Compound, Space group, lab value, Method, Atomic volume [Å³/atom]
LaGdAgSbTe2, No. 63, -, r2SCAN meta-GGA, 30.1
ZnMnTc2O6, No. 146, -, r²SCAN+U, 10.8
Co2H, No. 58, -, GGA-PBE, 7.9
Ag2Se, R-3, "Ag2Se (P212121): volume = 19.86 Å³/atom (290 K, diffraction)", r2SCAN meta-GGA, 22.3
LaCoSn, No. 62, -, r2SCAN meta-GGA, 23.2
BaBeF4, No. 88, BaBeF4 (Pnma): volume = 13.86 Å³/atom (diffraction), r2SCAN meta-GGA, 14.0
LuAu2, No. 139, -, r2SCAN meta-GGA, 19.8
Co7Mn2Se8, No. 160, -, r2SCAN meta-GGA, 19.9
BaSi2S5, P31m, -, r2SCAN meta-GGA, 23.7
Ta2ZnGa2Al3, No. 115, -, r2SCAN meta-GGA, 15.4
MgIr3B, Pm-3m, -, r2SCAN meta-GGA, 13.7
Mn4Au, No. 139, -, r2SCAN meta-GGA, 15.4
La4O4Se3, No. 12, La4O4Se3 (Amm2): volume = 21.19 Å³/atom (diffraction), r²SCAN+D4, 20.9
ZrNb2O6, No. 136, -, GGA-PBE, 12.4
LiLa2FeO6, No. 12, -, r2SCAN meta-GGA, 11.2
Lu2TeO6, No. 18, -, GGA-PBE, 13.6